Simulation summary

TASK gives CdHg3Zn2S6 (space group P3m1) a calculated smallest direct gap of 1.376 eV.

DSH predicts that HAlSe2 (space group Cm) has a calculated smallest direct gap of 3.741 eV.

r2SCAN+rVV10 predicts that Ba3Nb2O9Sr (space group P-3m1) has a calculated smallest direct gap of 3.507 eV.

HSE06 predicts that CdMgSe3Zn (space group R3m) (on the lattice of MgCdZnS3) has a calculated smallest direct gap of 2.542 eV.

HSE06 predicts that HfFeIrIn (space group F-43m) (+2.4% biaxial strain in the (110) plane, other dimensions held) (remark: doubtful) has a calculated smallest direct gap of 0.651 eV.

PBEsol gives Al3GaN4 (space group P3m1) (+1.5% uniaxial strain along [0001]) a calculated smallest direct gap of 3.126 eV. When Al0.75Ga0.25N (alloy, wurtzite, P63mc) is measured, the band gap is 5.25 eV (film, 300 K, deep-UV photoluminescence).

PBEsol predicts that BiRbSTe (space group R3m) has a calculated smallest direct gap of 1.368 eV.

DD-RSH-CAM gives H2Rb2Te (space group C2/c) (+1.6% biaxial strain in the (100) plane, other dimensions held) (remark: doubtful: the step to a band edge, which was taken from another method's bands, may not hold here) a calculated smallest direct gap of 4.971 eV.

HSE06 gives InAlSb2 (space group P3m1) (-2.25% biaxial strain in the (0001) plane) a calculated smallest direct gap of 1.082 eV.

HISS gives Al2As3In2P (space group R3m) a calculated smallest direct gap of 1.634 eV.

DD-RSH-CAM gives AlAsO4 (space group P3121) (+1.5% biaxial strain in the (0001) plane) a calculated smallest direct gap of 9.508 eV.

MN15-L predicts that CaMg2P2 (space group P-3m1) has a calculated smallest direct gap of 2.833 eV.

HSE06 gives rutile O2Sn (space group P42/mnm) (+2.4% uniaxial strain along [100], other dimensions held) a calculated smallest direct gap of 2.620 eV. In the lab, unstrained O2Sn (P42/mnm) shows a band gap of 3.6 eV (bulk).

rev-vdW-DF2 gives SeTe2 (space group R3m) (-3% biaxial strain in the (0001) plane, other dimensions held) a calculated smallest direct gap of 0.639 eV.

HSE06 gives Cl6KPb2Tl (space group R3) (+3% biaxial strain in the (10-10) plane) a calculated smallest direct gap of 3.849 eV.

rMS-RPBEl gives AlGaN2 (space group P4/mmm) (-1% biaxial strain in the (100) plane) a calculated smallest direct gap of 2.310 eV.